Ba4Cu2O3S3 (space group Cm); r2SCAN+D4; computed energy gap: 0.3 eV
MoS2Se2Ta (space group P-6m2), ε_biax = +1.5% in the (0001) plane; PBE+D3(BJ); computed energy gap: 0.0 eV
matlockite-type BaClF (space group P4/nmm); LDA; computed energy gap: 5.1 eV
CN4Si2 (space group Aea2), ε_biax = +1.2% in the (001) plane; PBE+D3(BJ); computed energy gap: 4.4 eV
S3Se5W4 (space group P3m1), ε_biax = +1.5% in the (0001) plane; HSE06@PBE; computed energy gap: 1.1 eV
Ag3Cl2F (space group I4/mmm); HSE06@PBE; computed energy gap: 2.0 eV
ditantalum pentoxide (space group C2/m), (001) plane strained biaxially by -1.5%, remaining dimensions unchanged; HSE06@PBE; computed energy gap: 3.9 eV [measured: unstrained Ta2O5 (phase not stated): band gap 4.0 eV]
Si6GeC5 (space group P31m), +2% biaxial strain in the (0001) plane, other dimensions held; AM05; computed energy gap: 1.3 eV
In4SSeTe2 (space group P3m1); PBE0; computed energy gap: 1.5 eV
S7SeSn8 (space group P2/m), in the Pb8S7Se lattice; PBEsol; computed energy gap: 0.0 eV
yttrium titanium oxide (YTiO3) (space group P63/mmc), in the YScO3 lattice; PBE; computed energy gap: 0.0 eV [measured: unstrained YTiO3 (Pnma): band gap 0.6 eV (single crystal, 4 K, absorption onset)]
gallium monoarsenide (space group R-3m), in the GaP lattice; LDA (remark: doubtful: the gap is so narrow that the bands may be crossed or inverted); computed energy gap: 0.0 eV [measured: unstrained GaAs (sphalerite, F-43m): band gap 1.43 eV (at Γ)]
GeNbSiV (space group Pmm2), external pressure of 10 GPa; LAK; computed energy gap: 0.0 eV
zirconium tungsten oxide (ZrWO5) (space group I4mm); optB88-vdW; computed energy gap: 1.3 eV
silver lithium scandium chloride (Ag2LiScCl6) (space group Fm-3m), external pressure of 6 GPa; PBEsol; computed energy gap: 1.4 eV
h-boron nitride, external pressure of 3 GPa; rev-vdW-DF2; computed energy gap: 3.2 eV [measured: BN (hexagonal, P63/mmc) at ambient pressure: band gap 5.9 eV]
Ni-Cu compound Ni3Cu5 (space group P2/m), (010) plane strained biaxially by +1.5%, remaining dimensions unchanged; PBE; computed energy gap: 0.0 eV
hafnium zirconium oxide (Hf3ZrO8) (space group Pmm2); HSE06@PBE; computed energy gap: 6.4 eV
Fe7PtPd6 (space group P4/mmm); PBEsol; computed energy gap: 0.0 eV
B2Nb2O7S (space group Cm), ε_biax = -2% in the (010) plane; PBE0@PBE; computed energy gap: 3.2 eV
Si3Ge3N8 (space group Pm), -1.2% biaxial strain in the (001) plane; PBE0@PBE; computed energy gap: 5.4 eV
copper zinc tin oxide (CuZnSn2O6) (space group R3); PBEsol+D3(BJ); computed energy gap: 0.0 eV
yttrium indium aluminum nitride (Y2In2AlN5) (space group R-3m); PBE; computed energy gap: 1.5 eV
wurtzite zinc monosulfide, under uniaxial strain of +0.75% in the [0001] direction; rev-vdW-DF2; computed energy gap: 1.9 eV [measured: unstrained ZnS (2H, P63mc): band gap 3.91 eV (2 K, gap at Gamma)]